DFT results

* Sb3AlN2As2 (P3m1): TASK average electron effective mass 0.57 m₀
* TaWNb2Si4Sb4 (I4mm): rev-vdW-DF2 calculated bandgap 0.00 eV
* ordered Ta0.5Nb0.5B2 (Cmmm): PET-OMat-S (machine-learned potential) GH 205.8 GPa, isotropic Young's modulus in the Voigt–Reuss–Hill (VRH) scheme 496.0 GPa, maximum zone-centre phonon frequency ω_max of the modelled cell 778.4 cm^-1, relative energy vs. P6/mmm ordering 0.857 meV atom⁻¹, νH 0.205, longitudinal sound velocity vl (polycrystalline) 7.657 km s⁻¹
* C15 HfMo2: r²SCAN (remark: doubtful: the average over energy may be far from the value at the Fermi level itself, and can even change the other way) DOS within ~0.2 eV of EF 0.485 states/eV per atom
* Ba2RhPdSn4 (Amm2), at 1.5 GPa: PET-OMat-S (machine-learned potential) cell volume per atom 27.1 Å3/atom
* praseodymium oxysulfide (Pr2O2S) (P-3m1), +1.5% biaxial strain in (11-20), no Poisson relaxation: MGGAC calculated bandgap 1.07 eV
* PSF3 (Pmn21), at 8 GPa: DD-r2SCANH calculated bandgap 8.23 eV
* SrBi2SnO6 (R3): DD-r2SCANH (remark: doubtful: the cells may differ in a second way, such as a distortion that only some of them made, so their differences needn't come from the stated change) calculated bandgap 4.69 eV
* Sr9Cd4Bi9 (Pbam): PBEsol calculated bandgap 0.00 eV
* Ag2S (C2/m), on the lattice of In2S: PBEsol DOS within ~0.2 eV of EF 0.167 states/eV per atom
* Zr3Pd2PtIn3 (P-62m): r²SCAN formation energy from the elements -0.74 eV per atom
* In5BSb6 (C222): r²SCAN cell volume per atom 31.8 Å3/atom
* TiAlMo5 (Fmm2): r²SCAN DOS within ~0.2 eV of EF 0.671 states/eV per atom
* In4AlN4As (R3m), -1.2% uniaxial strain along [0001]: r²SCAN σ_uniaxial (tensile > 0) -2.518 GPa
* SrPbCl6 (R-3m), on the lattice of SrPtCl6: r2SCAN+rVV10 (remark: doubtful) hole effective mass mh* harmonically averaged over directions 0.592 m₀
* Hf2Ir2Co2InGa (P-4m2): PBEsol magnetic moment 0.25 μB/atom
* Hf2V2C3N (R-3m): r2SCAN+SOC calculated bandgap 0.00 eV
* 2H-tungsten ditelluride, ε_[11-20] = -1.5%, uniaxial: r2SCAN+rVV10 R(589 nm) 42.43 %, real refractive index (589 nm) 4.414, extinction coefficient κ (λ = 589 nm) 1.166, real refractive index (193 nm) 1.387, extinction coefficient κ (λ = 193 nm) 2.159
* Nb7Ni (Im-3m): r²SCAN DOS within ~0.2 eV of EF 0.930 states/eV per atom, GH 54.19 GPa, isotropic Young's modulus in the Voigt–Reuss–Hill (VRH) scheme 147.6 GPa, elastic modulus C11 285.7 GPa, elastic modulus C12 124.4 GPa, elastic modulus C44 41.31 GPa
* Pb2GeO4 (I4/mmm), on the lattice of Ca2GeO4: DD-RSH-CAM onset of the high-absorption region (α ≥ 10/μm) 3.552 eV, R(589 nm) 18.75 %, real refractive index (589 nm) 2.528, extinction coefficient κ (λ = 589 nm) 0.000, real refractive index (193 nm) 2.758, extinction coefficient κ (λ = 193 nm) 0.942
* Cd2SnPbP3Bi (P1): PBEsol formation energy from the elements 0.08 eV per atom
* UAsS (I4/mmm): HSE06 magnetic moment 0.90 μB/atom [expt.: UAsS (P4/nmm): saturation moment per atom = 0.39 μB (4.2 K, spontaneous moment from easy-axis magnetisation)]
* Ba2CoLiN (P4/mmm): r2SCAN+rVV10 DOS within ~0.2 eV of EF 0.515 states/eV per atom
* Co2CuAl3 (P3m1): LDA DOS within ~0.2 eV of EF 0.723 states/eV per atom, spin polarisation in the vicinity of the Fermi level -43.42 %, max. atomic spin moment ms 1.643 μ_B, MAE (positive for easy axis) 0.039 meV atom⁻¹, MAE per unit volume (positive for easy-axis anisotropy) 0.484 MJ/m³, M_orb for the most magnetic atomic species 0.096 μ_B
* PbSbSe2I (C2/m), at 1.5 GPa: HSE06 maximum first-shell I–neighbour separation r_max 3.158 Å, volumetric change -5.255 %
* TlPrS2 (R-3m), constrained to the KPrS2 lattice: HSE06 max. atomic spin moment ms 1.894 μ_B
* iron telluride (FeTe) (P63/mmc): MACE-MPA-0 (machine-learned potential) formation energy from the elements 0.04 eV per atom
* Ru2CoNiSi4 (Cmmm), +0.5% biaxial strain in the (010) plane: r²SCAN lattice parameter along the a axis 5.758 Å, lattice parameter b 8.028 Å, lattice parameter c 4.061 Å, density 7.644 g/cm3, nearest-neighbor distance averaged over all atoms 2.459 Å, shortest Ni–X distance (X in the first shell) 2.470 Å
* Zr2WGe6 (C222): PBEsol B0 143 GPa
* Mg2ZnSe2Te (I-4m2): LDA+U cell volume per atom 26.1 Å3/atom
* Mg2PN3 (Cmc21), (100) in-plane biaxial strain of +1.2%: MACE-MPA-0 (machine-learned potential) E(ε) − E(0) 2.730 meV atom⁻¹, mean in-plane stress (negative in compression) 3.289 GPa
* Pb4SnS3Te2 (R3m): r2SCAN+rVV10 (remark: doubtful) hole effective mass mh* harmonically averaged over directions 0.119 m₀